Computed values

## Si₂GeSn (space group P-4m2), +1.5% biaxial strain in the (001) plane
DFT-PBE results
remark: doubtful: the gap is so narrow that the bands may be crossed or inverted
computed band gap: 0.02 eV

## Ga3AlN4 (space group Pm), +4.5% shear strain between [010] and [001]
DFT-r2SCAN results
computed band gap: 2.74 eV
measured: Ga3AlN4 (alloy, P63mc): band gap = 3.95 eV (film, 106 nm, 300 K, spectroscopic ellipsometry)

## BaH2 (space group Pnma)
HSE06@PBE results
computed band gap: 3.65 eV

## rock-salt indium mononitride
DFT-r2SCAN results
computed band gap: 0.42 eV
measured: InN (wurtzite, P63mc): band gap = 0.69 eV (298 K)

## InGa6AlN8 (space group P-42m)
HSE06@PBE results
computed band gap: 2.54 eV

## ZrTaInC (space group P-6m2)
LAK results
computed band gap: 0.00 eV

## β-tetraphosphorus pentasulfide
GLLB-SC results
computed band gap: 3.72 eV

## tetragonal barium metatitanate (space group P4mm), +3.6% shear strain between [110] and [001]
TASK results
remark: doubtful: the cells may differ in a second way, such as a distortion that only some of them made, so their differences needn't come from the stated change
computed band gap: 2.91 eV
measured: unstrained BaTiO3 (perovskite, P4mm): band gap = 3.3 eV (approximate)

## In₂AlAs₃ (space group I-4m2), -3% uniaxial strain along [110]
GW (G0W0 from PBE) results
computed band gap: 0.86 eV

## NbMo₂ReS₈, 2D sheet, +1% biaxial strain in its plane
GLLB-SC results
computed band gap: 1.51 eV

## LiBiCl₄, 2D sheet
HSEsol results
computed band gap: 3.76 eV

## Pb2Sn2S3Se (space group R3m)
DFT-HSE06 results
computed band gap: 0.41 eV